Computed values

Q: What does r2SCAN give for the (0001) surface of V3Ge2C2 (R-3m)?
A: The surface energy γ is 0.8 J/m2.

Task: estimate the HSE06 result for magnesium phosphide (MgP₂) (P4₁2₁2).
Answer: theoretical band gap 2.1 eV

Task: estimate the r2SCAN result for barium lanthanum vanadium oxide (Ba₂LaV₂O₇) (I4/mmm).
Answer: site magnetic moment (max.) 1.20 μ_B, Js 0.00 T and energy of the lowest non-ferromagnetic order relative to the ferromagnetic state -11 meV per magnetic atom

Task: estimate the r²SCAN+rVV10 result for AsCs₃S₄(120) (Pnma).
Answer: surface energy γ 0.3 J/m2

Task: estimate the r2SCAN result for cerium hafnium oxide (CeHf₃O₈) (P1).
Answer: theoretical density 9.43 g/cc, energy above the lowest-energy combination of other phases 56 meV atom⁻¹ and crystal binding energy relative to isolated atoms 7.54 eV per atom

Task: estimate the r²SCAN+rVV10 result for sodium scandium telluride (NaSc₂Te₄) (R3̄m).
Answer: E_f -1.2 eV per atom

Q: What does HSE06 give for manganese titanium oxide (MnTi₃O₈) (P4̄m2) (remark: the magnetic order is undecided)?
A: The site magnetic moment (max.) is 2.61 μ_B, the Js is 0.26 T and the energy of the lowest non-ferromagnetic order relative to the ferromagnetic state is 0.0 meV per magnetic atom.

Task: estimate the r²SCAN+U result for copper platinum oxide (Cu₆PtO₈) (Immm).
Answer: E_f -0.7 eV per atom

Task: estimate the HSE06 result for Hf2(CN2)N2 (P-3m1).
Answer: theoretical minimum direct energy gap 3.87 eV and bandgap calculated with spin–orbit coupling (SOC) 3.54 eV

Q: What does a search for hops corrected in HSE06 (with a learned potential, which alone relaxed some or all structures) give for Li20Al4H7F25 (R3) (ion: Li, by: vacancy, directions: 3)?
A: The activation energy for lithium migration in all three dimensions by the vacancy mechanism, calculated with HSE06 is 0.13 eV.

Task: estimate the rev-vdW-DF2 result for silver chloride (AgCl) (P6₃/mmc).
Answer: volume 25 Å^3/atom
In the lab, AgCl (Fm-3m) shows a volume of 21.33 Å³/atom (diffraction).

Task: estimate the r2SCAN result for BaC₂K₄N₄O (C2/m).
Answer: shear elastic modulus 17 GPa and Young's modulus E 44 GPa

Task: estimate the r2SCAN result for the (10-10) surface of NiAs-type PtBi (P63/mmc) (remark: on (10−10), nearest to Bi and Pt).
Answer: activation barrier Ea for dissociative adsorption of H₂S(g) calculated with the r2SCAN functional 0.09 eV, activation barrier Ea for H₂S(ads) dissociation calculated with the r2SCAN functional 0.32 eV, transition-state energy ETS for dissociative adsorption of H₂S (r²SCAN) 0.09 eV and dissociative chemisorption energy of H₂S with fragments on neighbouring sites at the r²SCAN level -0.44 eV

Q: What does r2SCAN give for ordered Ga₀.₅Al₀.₅N (P3m1)?
A: The net magnetic moment μ is 0.0 μ_B/atom.

Q: What does r2SCAN give for Al₃As₃GaGe₂Sb(112̄6) (R3m)?
A: The surface energy γ is 0.8 J/m2.

Task: estimate the an estimate of Ce³⁺'s light (r²SCAN+U ΔSCF and a learned potential's force constants) result for LaAlBr6 (P4122).
Answer: estimated Stokes shift of the Ce³⁺ emission 0.09 eV and est. emission FWHM per band (Ce³⁺ doublet, 300 K) 115 meV

Task: estimate the HSE06 result for otavite (CdCO3) (R-3c).
Answer: net magnetic moment μ 0.0 μ_B/atom

Q: What does r2SCAN give for AcZr2N3 (P63mc)?
A: The elongation of the equilibrium morphology is 1, the Wulff shape flatness is 1.01, the proportion of the equilibrium particle surface occupied by the dominant facet type is 43 %, the mean specific surface energy of the Wulff polyhedron is 1.38 J/m2, the formation energy of a 5 nm nanoparticle is -1.454 eV per atom and the ECS sphericity is 0.94.

Q: What does r2SCAN give for a (202̄3) slab of lithium platinum silicide (Li₂PtSi₃) (P6₃/mmc)?
A: The surface energy γ is 1.1 J/m2.

Q: What does r2SCAN give for the (0001) surface of KIn2VN4 (P3121) (remark: may be polar)?
A: The surface energy γ is 1.2 J/m2.

Q: What does r2SCAN give for zirconium zinc gallium arsenide (ZrZnGa₂₂As₂₄) (Imm2)?
A: The shear elastic modulus is 42 GPa and the Young's modulus E is 106 GPa.

Q: What does r²SCANh give for AsFeO₃ (C2/m)?
A: The theoretical minimum direct energy gap is 3.39 eV, the theoretical density is 3.34 g/cc and the energy above the lowest-energy combination of other phases is 69 meV atom⁻¹.

Q: What does r2SCAN give for hexagonal antiperovskite Ba3SbN (P63/mmc)?
A: The compression modulus is 29 GPa.

Task: estimate the r2SCAN result for intermetallic ReAl₂(001) (Immm).
Answer: work function 3.4 eV

Q: What does r2SCAN give for a (101̄) slab of scandium cobalt rhodium germanide (Sc₂CoRhGe₂) (P2₁/m)?
A: The surface energy γ is 1.4 J/m2.

Task: estimate the r2SCAN result for bismuth oxide (BiO₂) (C2/c).
Answer: theoretical density 9.34 g/cc, energy above the lowest-energy combination of other phases -1 meV atom⁻¹ and crystal binding energy relative to isolated atoms 3.75 eV per atom

Q: What does r2SCAN give for lanthanum ruthenium rhodium silicide (La₁₀Ru₇Rh₃Si₁₀) (P4̄m2)?
A: The theoretical band gap is 0.0 eV.

Q: What does r2SCAN give for BaGe₂O₁₂Sr₃Ti₂ (P4/mmm)?
A: The E_f is -2.9 eV per atom.

Task: estimate the r²SCAN+rVV10 result for a (112̄0) slab of zinc beryllium telluride (ZnBe₃Te₄) (P3m1).
Answer: surface energy γ 0.4 J/m2

Q: What does r²SCAN+rVV10 give for a (211) slab of samarium silver antimonide (Sm₅Ag₂Sb) (I4/mcm)?
A: The surface energy γ is 1.2 J/m2.

Q: What does r²SCAN+rVV10 give for SnGe2Si (I-42d)?
A: The compression modulus is 71 GPa.

Task: estimate the r2SCAN result for Co₂Ge₃Te (P2₁/c).
Answer: theoretical band gap 0.0 eV